According to a hybrid's calculation of manganese's light (HSE06 ΔSCF on r2SCAN+U's structure, scaled to measurement), TlCa2Cl5 (space group P21/c) has an Eem(Mn²⁺) of 2.078 eV. At the r2SCAN+U with 3 eV on V level, VIn₃O₆ (space group R3̄) (element: O, u: V 3) shows an O vacancy formation energy E_vac at the surface of 2.02 eV. At the hybrid DFT (HSE06) level, La8InAl7O24 (space group Pm-3m) shows a net spin moment of 0.0 μB per atom. At the hybrid DFT (HSE06) level, Nb₃₆CuSr₅O₉₆ (space group P1) shows a calculated band gap Eg of 2.6 eV. According to DFT (r2SCAN), MnSc₃C₄ (space group Immm) has an average volume per atom of 11 Å³/atom. At the DFT (r2SCAN) level, the (010) surface of Zr3SnC (space group Cmcm) shows a surface formation energy of 1.7 J m-2. At the r2SCAN+rVV10 level, Hg₃Cs₂Se₄ (space group Ibam) shows an average volume per atom of 32 Å³/atom. At the r2SCANh level, chalcopyrite SnMgAs₂ shows an average volume per atom of 27 Å³/atom. At the DFT (r2SCAN) level, NbCu₂NaS₄ (space group Ama2) shows a theoretical density of 3.22 g/cm³, an energy relative to competing phases of 24 meV/atom and a cohesive energy of 4.28 eV atom⁻¹. According to r2SCANh, AuAgTeS₃ (space group P2₁/c) has a calculated band gap Eg of 1.7 eV. At the the study of doping limits (r2SCAN+rVV10, against HSE06's band edges) level, spinel In₅AgS₈ shows an n-type Fermi-level limit below EC of -0.713 eV and a p-type Fermi-level pinning energy above the valence-band maximum of 0.70 eV. According to r2SCAN+rVV10, AuPd₃Mg₂ (space group P2₁/m) has a theoretical density of 10.07 g/cm³, an energy relative to competing phases of 11 meV/atom, a cohesive energy of 4.04 eV atom⁻¹ and a density of states at the Fermi level of 0.37 per eV per atom. At the a learned potential (on structures that it relaxed and DFT didn't) level, spinel MgGa2O4 (space group Fd-3m) (ion: O, by: vacancy, directions: 1) shows a ML-potential V_O hopping barrier E_mig for the easiest percolating pathway of 0.91 eV. At the r2SCAN+U level, the (110) surface of SnCrSbO₆ (space group P4₂nm) shows an E_vac − E_VBM of 6.6 eV. According to r2SCAN, against HSE06's band edges, Mo-site Al in Mo₃Zn₂O₈ (space group P6₃mc) has a defect donor level below the conduction band edge of 1.79 eV, an acceptor ionisation energy (EA − EV) of 1.96 eV, a depth of the defect's deepest level from the nearer band edge of 1.13 eV, a photon energy ħω_max at the maximum of the defect emission band of 1.31 eV and a classical carrier capture barrier ΔEb of 0.67 eV. According to r2SCAN+rVV10, MoTa₂S₆ (space group Cm) has a modulus of rigidity of 35 GPa and an E-modulus of 87 GPa.